Computed values

GeSb2O6 (P312, No. 149) | DFT-HSE06 | calculated E_g (direct) 3.25 eV
CsLiCl2 (P4/nmm) | DFT-HSE06 | calculated E_g (direct) 6.72 eV
ferroelectric LiNbO3 | DFT-r2SCAN | calculated E_g (direct) 4.07 eV; vs experiment: smallest direct gap 4.12 eV (optical absorption)
IBr2Cl (Pmma) | DFT-HSE06 | calculated E_g (direct) 2.05 eV
GaGeSe (R-3m, No. 166) | r²SCAN+rVV10 | calculated E_g (direct) 0.56 eV
SnBr2 (Pnna, No. 52) | DFT-HSE06 | calculated E_g (direct) 2.89 eV; vs experiment: SnBr2 (Pnma): band gap 3.4 eV (powder, 300 K, diffuse reflectance)
Cu7Ga11S20 (P222, No. 16) | HSE06+D3 | calculated E_g (direct) 2.06 eV | density 4.25 g/cm³ | ΔE vs. competing phases 42 meV per atom
Al2VO4(PO4) (P1, No. 1) | DFT-r2SCAN | calculated E_g (direct) 4.03 eV